Simulation summary

At the DFT-PBEsol level, Al5As4InSb2 (Pmm2, No. 25) shows an electron band mass of 0.12 m₀. According to DFT-PBE, CaCl6PbSn (P312, No. 149) ((0001)-plane biaxial strain: -2.4%) has a harmonic mean of the directional hole effective masses of 0.918 m₀. According to DFT-PBEsol, cubic HfO2 (Fm-3m) (at 6 GPa) has a computed bandgap energy of 3.81 eV. As measured, HfO2 (monoclinic, P21/c) at ambient pressure has a band gap of 6.0 eV (approximate). According to rev-vdW-DF2, CuGe2O6Zn3 (P4mm, No. 99) (6 GPa) has a volume change of -7.857 %. According to DFT-PBEsol, Ag4CuNiSn2 (Pm, No. 6) ((010)-plane biaxial strain: -1.2%) has a D(E) averaged from about 0.2 eV below to about 0.2 eV above E_F of 0.367 states/eV per atom, an elastic strain energy of 2.429 meV/atom and a mean in-plane stress (negative in compression) of -1.830 GPa. According to PET-MAD-S 1.6 (machine-learned potential), N8Nb7Ta (Fmm2, No. 42) has a lowest zone-center optical phonon frequency (negative if imaginary) of 171.3 cm-1. At the DFT-PBE level, Al2GaInO6 (R3, No. 146) shows an electron band mass of 0.30 m₀. According to DFT (r2SCAN), zinc-blende AlP (F-43m, No. 216) ((001)-plane biaxial strain: -1%) has a V/N of 20.3 A^3/atom. According to Stillinger-Weber (force field), 18R-ZnS (R3m) (-1% uniaxial strain along [0001]) has a V/N of 19.7 A^3/atom. Measurements on unstrained ZnS (16-layer polytype, P63mc) find a volume of 19.78 Å³/atom (diffraction). At the PBE+D3(BJ) level, CaH2O2 (P-3m1) (-1.5% biaxial strain in the (0001) plane) shows a strain along the (0001) plane normal of 0.746 %. According to DFT (LDA), CoCu2 (Fm-3m) (remark: without LO-TO splitting) has an ω_max(Γ) of 275 cm-1. At the DFT (LDA) level, O8ScTa2Y (P2, No. 3) (-0.75% [100] uniaxial strain) shows a longest Y bond length in the first coordination shell of 2.311 Å and an average lateral strain of 0.669 %.